Computed values

| Crystal | Space group | Case | Theory | Remark | Result | measured |
|---|---|---|---|---|---|---|
| Ni4YB | P6/mmm, no. 191 | -0.5% biaxial strain parallel to (0001) | r²SCAN | - | atomic volume 12.1 Å³/atom | - |
| PtSnSe3 | C2/m | - | GLLB-SC | - | hole eff. mass (directional harmonic avg.) 0.922 m_e | - |
| LuAlH4F2 | I4/mmm | - | HSE | - | me* 0.70 m_e | - |
| pyrite-type PbO2 | Pa-3 | +2% uniaxial strain along [111] | LDA | - | atomic volume 12.7 Å³/atom | unstrained PbO2 (P42/mnm): volume = 13.88 Å³/atom (diffraction) |
| Rb2CsPO4 | I-42m, no. 121 | - | SCAN | doubtful | hole eff. mass (directional harmonic avg.) 4.810 m_e | - |
| PtSnTi2S8 | P3m1, no. 156 | -0.8% biaxial strain parallel to (0001) | GW (G0W0@HSE06) | - | calculated lowest direct band-gap energy E_dir 1.514 eV | - |
| Ag2Sb2MnSe6 | C2, no. 5 | C2-ordered, unlike-pair fraction 67% | r2SCAN+rVV10 | - | average DOS within approximately ±0.4 eV of the Fermi level 0.379 states/eV per atom; spin polarization P close to the Fermi level 38.55 %; maximum site-projected spin moment 4.252 Bohr magnetons | - |
| Cs6BiSbTe6 | R3m | - | r²SCAN | - | energy at which optical absorption first reaches 10 per micrometre 2.527 eV; reflectance (589 nm) 22.62 %; optical constant n at 589 nm 2.781; extinction coefficient κ (λ = 589 nm) 0.283; optical constant n at 193 nm 1.277; extinction coefficient κ (λ = 193 nm) 1.534 | - |